Computed values

crystal, symmetry, system, functional, remark, result, observed
ordered RuGe₀.₅Si₀.₅, "P2₁, no. 4", +0.5% biaxial strain in the (001) plane, HSE06@PBE, "doubtful: the step to a band edge, which was taken from another method's bands, may not hold here", computed band gap 0.21 eV, "unstrained RuGe0.5Si0.5 (alloy, P213): band gap = 0.2 eV (electrical transport)"
zirconium diselenide, -, "isolated sheet, on the lattice of SnSe2", DFT-PBEsol, -, ionization energy 5.68 eV, -
ZnMg₂O₃, "P3̄m1, no. 164", -1% uniaxial strain along [0001], DFT (LDA), -, softest optical mode frequency at q = 0 (negative if unstable) 161.2 cm⁻¹, -
2H-copper gallium oxide, "P6₃/mmc, no. 194", "+2% biaxial strain in the (0001) plane, other dimensions held", DFT (r2SCAN), without LO-TO splitting, top zone-centre optical mode 740 cm⁻¹, "unstrained CuGaO2 (rhombohedral delafossite, R-3m): highest zone-centre phonon = 729 cm⁻¹ (Raman spectroscopy)"
ordered RbCl₀.₈I₀.₂, "P4/mmm, no. 123", -, DFT-PBE, -, incompressibility 11 GPa, -
NbSiC₂, "P3m1, no. 156", P3m1 order with 25% unlike pairs, DFT-PBEsol, -, atomic volume 12.1 Å^3/atom, -
Mg2CdZnO4, Pmm2, -, DFT-PBEsol, -, formation energy -1.93 eV atom⁻¹, -
RuBiO₃, "R3c, no. 161", -, MACE-MPA-0 (machine-learned potential), without LO-TO splitting, top zone-centre optical mode 466 cm⁻¹, -